Computed values

NaBH$_{3}$(100) surface in P$\bar{1}$, No. 2, 14.3 Å thick film / r²SCAN+D3(BJ) (remark: doubtful: a missing or small moment may come from starting with too little spin, or none) / vacuum work function 4.07 eV
ordered ZnS$_{0.375}$Se$_{0.5}$Te$_{0.125}$ in Pm, No. 6, neutral Zn monovacancy (site 8 of 8), pure-element reservoirs, 32-atom supercell / TM (remark: doubtful: it includes the strain energy of another functional's geometry) / formation energy E$_{f}$ 2.53 eV
ordered ZnS$_{0.625}$Se$_{0.375}$ in Pmm2, No. 25, neutral Se antisite on the S site (site 3 of 3), supercell of 32 atoms / HSE12s / calculated widest gap in the density of states around E$_{F}$ 2.709 eV / calculated energy separation between the highest filled and lowest empty states 2.709 eV
ordered Zr$_{0.5}$Ti$_{0.5}$O$_{2}$ in P2/c, No. 13 / r²SCAN0 / calculated energy gap 5.82 eV [measured: Zr0.5Ti0.5O2 (alloy, Pbcn): band gap 3.65 eV (diffuse reflectance at room temperature)]
MgCdZnSe3 in Imm2, Al substituting for Zn, 1 in 5 / HSE06 hybrid DFT / calculated widest gap in the density of states around E$_{F}$ 2.201 eV / calculated energy separation between the highest filled and lowest empty states 0.000 eV
HCrO2 in Cc / MS-PBEl / largest local spin magnetic moment μ$_{spin}$ 2.817 Bohr magnetons
ScTeI, Bi substituting for Te in a sheet, on 1 of 12 sublattice sites / r2SCAN meta-GGA / vacuum work function 5.40 eV
tavorite LiFeSO$_{4}$F in P$\bar{1}$, No. 2 / HSE06 hybrid DFT / calculated energy separation between the highest filled and lowest empty states 4.142 eV / largest local spin magnetic moment μ$_{spin}$ 3.586 Bohr magnetons
magnesium germanium nitride in I$\bar{4}$2d, No. 122 / DFT-LDA / V/N 11.5 Å3/atom
LaFe$_{4}$Al$_{8}$ in I4/mmm, No. 139, neutral Al monovacancy (10-fold site), supercell of 26 atoms / DFT (PBEsol) / DOS within ~0.4 eV of E$_{F}$ 0.702 states/eV per atom / spin polarization near the Fermi level -28.68 % / largest local spin magnetic moment μ$_{spin}$ 1.670 Bohr magnetons
Hf$_{5}$Al in P$\bar{6}$2m, No. 189 / LAK (remark: doubtful: it includes the strain energy of another functional's geometry) / formation enthalpy -0.09 eV atom⁻¹
ordered In$_{0.5}$Al$_{0.5}$P$_{0.25}$Sb$_{0.75}$(010) surface in Cm, No. 8, 4.4 Å thick film / DFT (PBEsol) / calculated minimum direct energy gap 1.567 eV